DFT results

crystal; space group; method; net magnetic moment μ [μ_B/atom]; experimental value
CrSbSe3; Pnma; r²SCAN+rVV10; 0.6; saturation moment per atom 0.6 μB (polycrystal, saturation magnetisation by VSM at 1.8 K)
F6MnMo; R-3; r²SCAN+U; 0.4; -
CuAl(SO4)2Cl·14H2O; P-1; r²SCAN+rVV10; 0.0; -
CuNi4Pt4; I4/mmm; r²SCAN; 0.5; -
6H-perovskite Ba3Ir2O9Zr; -; r²SCAN; 0.0; -
InV4Se8; R-3m; r²SCAN; 0.0; -
Cs2Pa2S5; Cmce; r²SCAN+rVV10; 0.2; -
NiV2(PO4)3; P-1; r²SCAN+U; 0.2; -
Na2AmO3; C2/c; r²SCAN; 0.8; -
Fe2Ir6Ru; P-1; r²SCAN; 0.0; -
CoIrV2; P4/mmm; r²SCAN; 0.0; -
Ba2O6WY; C2/m; r²SCAN+U; 0.0; -
MgNi5Sb; P4/mmm; r²SCAN; 0.0; -
F6InMoPb; P-31c; r²SCAN+U; 0.3; -
Sc2MgC; R-3m; r²SCAN; 0.0; -
Co2La3Si3; P21/m; r²SCAN; 0.0; -